DFT results

| compound | symmetry | system | functional | remark | result | lab value |
|---|---|---|---|---|---|---|
| Bi1 O3 Sc1 | R3c, rhombohedral | -0.5% biaxial strain in the (0001) plane | GGA-PBEsol | doubtful | shortest center-to-vertex distance in the Bi coordination polyhedron 2.324 Å | - |
| ordered AlP₀.₅As₀.₅ | R3m, rhombohedral | - | GGA-PBE | - | shear sound speed (polycrystalline) 3.801 km/s; θ_D from the mean sound velocity 447.7 K | - |
| wurtzite ZnSe | P63mc | - | PBE+D3(BJ) | - | K_0 63 GPa | ZnSe (F-43m): bulk modulus = 62.4 GPa |
| ordered Mg₀.₂Zn₀.₈O | R3m, rhombohedral | - | GGA-PBE | - | effective mass of electrons 0.18 m0 | - |
| SrAl2ZrO6 | P4/mmm | - | GGA-PBEsol | - | E_form -3.07 eV/atom | - |
| Cl1 In1 | - | freestanding sheet, on the lattice of InBr | GGA-PBE | - | m_h* (harmonic average over directions) 0.701 m0 | - |
| Cd1 Se1 Te1 Zn1 | P3m1, trigonal | +1% biaxial strain in the (0001) plane, other dimensions held | Stillinger-Weber (force field) | - | lowest ω_opt(Γ) (< 0 if imaginary) 68.73 cm⁻¹ | - |
| Cd2SnMgO4 | Pmm2 | - | GGA-PBE | - | calculated E_g 0.94 eV | - |
| Hf1 O8 Sn1 Zn4 | P2/m, monoclinic | - | r²SCAN | - | average of the 6 shortest interatomic distances from the Zn site 2.314 Å | - |
| Au1 B1 O2 | R3̄m, rhombohedral | - | MACE-MPA-0 (machine-learned potential) | - | lowest ω_opt(Γ) (< 0 if imaginary) -553.9 cm⁻¹ | - |
| SnSeTe | - | sheet | r²SCAN | doubtful | ionization energy 5.29 eV | - |
| ordered Cd₀.₅Zn₀.₅S | P3m1, trigonal | on the lattice of CdZnSe2 | PW91 | - | effective mass of electrons 0.12 m0 | - |
| Cu1 Ga1 O1 Se1 | P3m1, trigonal | - | GGA-PBEsol | - | DOS within ~0.2 eV of E_F 0.400 states/eV per atom | - |
| rocksalt ZrN | - | - | WC | - | elastic constant C44 126.5 GPa; Hill-averaged Poisson ratio 0.245; isotropic aggregate V_P 8.120 km/s; shear sound speed (polycrystalline) 4.718 km/s; θ_D from the mean sound velocity 682.7 K | C44 = 138 GPa (rock salt), Poisson's ratio = 0.22 (sound velocity), Debye temperature = 515 K (calorimetric) |
| W2B | Pbcn | - | AM05 | - | V/N 12.8 A^3/atom | W2B (I4/mcm): volume = 12.26 Å³/atom (diffraction) |
| δ′-Ti₂N | I4₁/amd, tetragonal | at 7.5 GPa | GGA-PBEsol | - | lattice constant a 4.067 Å; c 8.630 Å; theoretical density 5.107 g/cm^3; average nearest-neighbor distance ⟨d_NN⟩ 2.015 Å; shortest center-to-vertex distance in the Ti coordination polyhedron 2.015 Å; longest Ti bond length in the first coordination shell 2.038 Å | Ti2N (P42/mnm) at ambient pressure: density = 4.913 g/cm³ (X-ray density); Ti2N (δ', I41/amd) at ambient pressure: a = 4.14, c = 8.805 Å (298 K, nominal composition, outside single-phase range) |
| Ge1 Pb7 | P4̄3m, cubic | - | rSCAN | - | DOS within ~0.2 eV of E_F 0.241 states/eV per atom | - |
| Hf1 O9 Sr3 Ti2 | P4/mmm, tetragonal | - | GGA-PBE | - | m_h* (harmonic average over directions) 1.520 m0 | - |
| Al2 C1 S1 | P3m1, trigonal | - | GGA-PBE | - | m_h* (harmonic average over directions) 0.530 m0 | - |
| Al1 Sb1 | P6₃/mmc, hexagonal | - | GGA-PBE | - | V/N 28.9 A^3/atom | Al1 Sb1 (F-43m): volume = 28.86 Å³/atom (diffraction) |
| ordered In₀.₂₅Ga₀.₇₅Se | P3m1, trigonal | on the lattice of InGa3S4 | r²SCAN | - | effective mass of electrons 0.39 m0 | - |
| P1 Sb1 | - | freestanding sheet, +4.5% biaxial strain in its plane | r²SCAN+D3(BJ) | doubtful | ionization energy 4.73 eV | - |
| HgI2 | - | sheet | r²SCAN | - | lattice constant a 4.428 Å; average nearest-neighbor distance ⟨d_NN⟩ 2.836 Å; thickness between the outermost atoms 3.545 Å | - |
| Au1 Cl6 Na2 Y1 | Fm3̄m, cubic | at 4 GPa | optB88-vdW | - | effective mass of electrons 0.42 m0 | - |